compound  symmetry  system  measured  theory  remark  calculated lowest direct bandgap [eV]
monoclinic ZrPtS2Se2  #6  atomically thin sheet, 4 layers  -  PBE0@PBE  -  1.591
Cd2Zn3S5  R3m  (11-20) surface, 4.0 Å film  -  DFT-PBE  -  2.471
delta-GaSe  -  -  GaSe (P63mc): band gap = 3.0 eV (film, 2 layers, 77 K, scanning tunnelling spectroscopy)  r2SCAN+rVV10  -  1.392
2H-SiC  P63mc  (10-10) surface, 13.3 Å film, hydrogen-capped  bulk SiC (cubic, F-43m): smallest direct gap = 6.0 eV (300 K)  HSE06@PBE  -  3.969
ordered Ba0.5Sr0.5O  -  (11-20) thin film, about 8 Å thick ({110} on the underlying cubic axes)  -  DFT-PBEsol  -  1.873
trigonal Ge3SSeTe(11-20) slab  #156  7.9 Å film  -  DFT-HSE06  -  1.252
Janus SnSSe  P3m1  sheet, 2 layers  -  PBE0@PBE  -  2.578
orthorhombic P2Te3  #62  -  -  DFT-HSE06  -  0.944
tetragonal Ca4P2O(100) slab  #139  4.5 Å film  -  PBEsol0  -  2.315
monoclinic GaAl5P2As4(010) slab  #8  6.0 Å film  -  DFT-PBE  -  0.377
tetragonal SnSi2Ge3  #119  -  -  DFT-PBEsol  -  0.153
In2SeS  P3m1  sheet, 4 layers  -  revPBE+D3(BJ)  -  0.919
tetragonal Sr2HfSnO6  #87  -  -  DFT-PBEsol  -  3.748
trigonal K2PtF6(10-10) slab  #164  20.4 Å film  -  HSE06@PBE  -  4.603
monoclinic GeSi2N4  #11  -  -  rSCAN  -  4.256
trigonal HgZnSSe(11-20) slab  #156  8.1 Å film  -  DFT-PBEsol  -  1.393
W2MoS4Se2  Cm  -  -  HSE06@PBE  -  1.911
rhombohedral BiSbSe2Te  #160  atomically thin sheet, 1 layer  bulk BiSbSe2Te (tetradymite solid solution, R-3m): band gap = 0.3 eV (77 K, scanning tunneling spectroscopy)  HSE03  -  1.628
orthorhombic Ta2O5(010) slab  #59  19.5 Å film  bulk Ta2O5 (Amm2): band gap = 4.0 eV (powder, diffuse reflectance)  HSE06@PBE  -  3.811
trigonal ordered Mg0.5Zn0.5Te(11-20) slab  #156  6.7 Å film  -  HSE06@PBE  -  3.089
Ga2CS  R3m  -  -  PW91  -  0.964
tetragonal InGa2Sb3(100) slab  #119  8.9 Å film  -  DFT-PBEsol  -  0.465
orthorhombic ZrO2(010) slab  #62  3.4 Å film  bulk ZrO2 (monoclinic, P21/c): smallest direct gap = 5.3 eV (electron energy loss spectroscopy)  PBE0@PBE  -  7.192
rhombohedral graphite (C)  #166  -  C (diamond, Fd-3m): smallest direct gap = 7.02 eV (single crystal, 295 K, type IIb, optical)  DFT-HSE06  doubtful: the gap is so narrow that the bands may be crossed or inverted  0.064